DFT results

Ta6AuCu (Pm-3) was studied in DFT-LDA, where its D(E) averaged from about 0.2 eV below to about 0.2 eV above EF equals 1.389 states/eV per atom. LaCd4Ca (F-43m) was studied in AM05, where its D(E) averaged from about 0.2 eV below to about 0.2 eV above EF equals 0.493 states/eV per atom. Within PW91, Cr2VHf4N7 (C2/m) is found to have a D(E) averaged from about 0.4 eV below to about 0.4 eV above EF of 0.391 states/eV per atom, a spin polarisation near the Fermi level of 29.06 % and a highest spin magnetic moment among all atomic sites of 2.762 μ_B. Nb2LiNaO6 (R3) (-1% equibiaxial strain in (11-20)) was studied in PET-OMat-S (machine-learned potential), where its energy difference ΔE with respect to the unstrained lattice equals 1.433 meV atom⁻¹ and its ⟨σ∥⟩ (tension positive) equals -1.934 GPa. When SiC (R3m) is measured, the volume is 10.35 Å³/atom (diffraction). SiC (P3m1) was studied in PET-MAD-S 1.6 (machine-learned potential), where its mean atomic volume equals 10.4 Å^3/atom. VGaCGe (R3m) was studied in DFT (PBEsol) (remark: doubtful), where its length of lattice vector c equals 20.27 Å. Within DFT-LDA, Hf2SnSiO8 (I-4m2) (+3% biaxial strain in the (001) plane, other dimensions held) is found to have a theoretical band gap of 3.25 eV. SiGe (R-3m) ([11-20] axis strained uniaxially by -2%) was studied in DFT (PBE), where its min. optical phonon freq. at Γ (imag. as negative) equals 75.44 1/cm. ZrW3Se8 (Pmm2) ([001] axis strained uniaxially by -0.5%) was studied in DFT (PBEsol), where its theoretical band gap equals 0.00 eV. CuAu-ordered AlGaN2 (+2% equibiaxial strain in (001)) was studied in DFT (PBE), where its a-axis length equals 3.231 Å, its length of lattice vector c equals 4.365 Å, its calculated density equals 4.544 g/cm^3, its average nearest-neighbor distance equals 1.935 Å, its minimum distance from N to its nearest neighbors equals 1.919 Å and its d_max from N to its first coordination shell equals 1.981 Å. C11b NbSi2 (I4/mmm) (-0.5% equibiaxial strain in (001)) was studied in DFT (PBE), where its D(E) averaged from about 0.2 eV below to about 0.2 eV above EF equals 0.314 states/eV per atom, its mean magnitude of the group velocity on the Fermi surface equals 6.642 10⁵ m/s, its energy difference ΔE with respect to the unstrained lattice equals 0.947 meV atom⁻¹ and its ⟨σ∥⟩ (tension positive) equals -1.835 GPa. Within WC, L12 Pd3Pt (Pm-3m) is found to have a theoretical band gap of 0.00 eV. Al2PAs (R-3m) was studied in revPBE+D3(BJ) (remark: doubtful), where its mean magnitude of the group velocity on the Fermi surface equals 8.123 10⁵ m/s. NbTaP2 (Pmm2) (38% unlike-species pairs, Pmm2 ordering) was studied in PET-OMAD-S (machine-learned potential), where its formation enthalpy equals -1.07 eV/atom. When unstrained GaInP2 (phase not stated) is measured, the band gap is 1.8 eV. GaInP2 (P3m1) ([0001] axis strained uniaxially by -1%) was studied in HSE06@PBE, where its theoretical band gap equals 1.44 eV. As measured, Ti2Ga3 (P4/m) has a volume of 15.84 Å³/atom (diffraction). Ti2Ga3 (P4/m) was studied in DFT (PBEsol), where its mean atomic volume equals 15.2 Å^3/atom. Within MACE-MPA-0 (machine-learned potential), Ni2Au (Immm) is found to have a min. optical phonon freq. at Γ (imag. as negative) of 115.2 1/cm. Within RPBE, NiCoFeMn (Pmm2) is found to have a D(E) averaged from about 0.4 eV below to about 0.4 eV above EF of 1.185 states/eV per atom and a highest spin magnetic moment among all atomic sites of 2.524 μ_B. Within MACE-MPA-0 (machine-learned potential), PdFe7 (Im-3m) is found to have a longitudinal sound velocity vl (polycrystalline) of 5.875 km/s, a S-wave velocity of the polycrystalline material of 3.053 km/s and a θD from the mean sound velocity of 439.1 K. AlTlPAs (R3m) was studied in PET-OMAD-S (machine-learned potential), where its min. optical phonon freq. at Γ (imag. as negative) equals 45.94 1/cm. Within DFT-LDA, SnPtSe4 (P21/m) (remark: doubtful: the gap is so narrow that the bands may be crossed or inverted) is found to have a theoretical band gap of 0.14 eV. Within DFT (PBE), L12 PtNi3 (Pm-3m) (+1.5% equibiaxial strain in (001)) is found to have a theoretical band gap of 0.00 eV. MgGeO2 (P4mm) was studied in vdW-DF-cx (remark: doubtful: the cell is unstable against strain in DFT), where its elastic stiffness constant C11 equals 62.09 GPa, its elastic stiffness constant C12 equals 99.04 GPa, its elastic stiffness constant C13 equals 11.81 GPa, its elastic stiffness constant C33 equals 19.17 GPa and its elastic stiffness constant C44 equals -10.18 GPa. Ge2AlTaO6 (Fm-3m) was studied in MACE-MPA-0 (machine-learned potential) (remark: without LO-TO splitting), where its highest-frequency Γ mode without LO–TO splitting equals 863 1/cm. Within HSE06@PBE, Sn3Si2GeS12 (P1) is found to have a theoretical smallest valence-to-conduction band gap at the same k-point of 2.576 eV. When unstrained Mo2N (phase not stated) is measured, the band gap is 0 eV (a metal, no gap). Within DFT (PBEsol), Mo2N (I41/amd) (+1.2% equibiaxial strain in (001)) is found to have a theoretical band gap of 0.00 eV. Within DFT-LDA, CdI2-type MgI2 (P-3m1) (+1.6% equibiaxial strain in (0001)) is found to have a theoretical smallest valence-to-conduction band gap at the same k-point of 3.336 eV. Within vdW-DF-cx, CoNaO2 (P-3m1) is found to have a theoretical band gap of 0.78 eV. Measurements on CoFe (Pm-3m) find a volume of 11.66 Å³/atom (diffraction). Within revTPSS, B2 CoFe (Pm-3m) is found to have a mean atomic volume of 11.1 Å^3/atom. Within DFT-LDA, Bi2InGaO6 (P-3m1) (remark: doubtful) is found to have a D(E) averaged from about 0.2 eV below to about 0.2 eV above EF of 0.041 states/eV per atom. TiZrPb2O6 (P4mm) ([100] axis strained uniaxially by -0.8%) was studied in PET-OMat-S (machine-learned potential), where its mean atomic volume equals 14.3 Å^3/atom. In2SeS (R3m) (+2.25% [1-100]/[0001] shear strain) was studied in PBE+D3(BJ), where its energy difference ΔE with respect to the unstrained lattice equals 0.481 meV atom⁻¹ and its shear component of the stress tensor equals 0.259 GPa.